1. MnGa (No. 198): PBEsol E_form -0.04 eV atom⁻¹
2. roquesite (CuInS2): PBE (remark: doubtful: it includes the strain energy of another functional's geometry) E_form -0.48 eV atom⁻¹; vs observed: formation enthalpy -221.7 kJ/mol, or -0.5744 eV/atom
3. Cr7SbO12 (No. 8): PBE+U E_form -2.11 eV atom⁻¹
4. Pb2ZrRuO6 (No. 123): PBEsol (remark: doubtful: it includes the strain energy of another functional's geometry) E_form -1.89 eV atom⁻¹
5. RuCoPtSi6 (No. 164), P-3m1 chemical order, 0% hetero-pairs: PET-OMat-S (machine-learned potential) E_form -0.39 eV atom⁻¹
6. CsBMo2O8 (No. 164): PBEsol E_form -1.90 eV atom⁻¹
7. GaInN2 (No. 156): MACE-MPA-0 (machine-learned potential) E_form -0.19 eV atom⁻¹
8. BeHgS2 (No. 123): PET-MAD-S 1.6 (machine-learned potential) E_form -0.07 eV atom⁻¹
9. Ba2Lu2Mn4O11 (No. 65): PBE+U E_form -2.75 eV atom⁻¹
10. GeSb2Se4 (I-4m2): PBEsol (remark: doubtful: it includes the strain energy of another functional's geometry) E_form -0.17 eV atom⁻¹
11. In2Ga2As3Sb (No. 8): LDA E_form -0.20 eV atom⁻¹
12. cubic perovskite YAlO3 (No. 221): SevenNet-0 (machine-learned potential) E_form -3.23 eV atom⁻¹; vs observed: YAlO3 (perovskite, Pnma): formation enthalpy -1813.4 kJ/mol (298 K)
13. Ga2TeSe (No. 160): PET-OMat-S+D3(BJ) (machine-learned potential) E_form -0.41 eV atom⁻¹
14. RbBiO2 (R-3m): PBEsol E_form -1.29 eV atom⁻¹
15. CsLi6BiO6 (No. 166): MACE-MPA-0 (machine-learned potential) E_form -1.77 eV atom⁻¹
16. Sr2FeSnO6 (No. 123): PBEsol E_form -2.17 eV atom⁻¹
17. SnGe4SiN8 (C2/m): PBE E_form 0.02 eV atom⁻¹
18. SrZrCo4As4 (C2/m), spins ferromagnetic: WC (remark: doubtful: it includes the strain energy of another functional's geometry) E_form -0.55 eV atom⁻¹
19. Mn3Co4 (No. 166): LDA E_form 0.00 eV atom⁻¹
20. Li2AgAl (F-43m): PET-MAD-S 1.6 (machine-learned potential) E_form -0.23 eV atom⁻¹
21. In2GaSe3 (No. 71): PET-MAD-S 1.6 (machine-learned potential) E_form -0.49 eV atom⁻¹
22. SbVS4, sheet: PET-OMat-S (machine-learned potential) E_form -0.49 eV atom⁻¹
23. Mn3IrGe (No. 19): PBE E_form -0.11 eV atom⁻¹
24. AgZnVO4 (No. 91): PBE+U E_form -1.64 eV atom⁻¹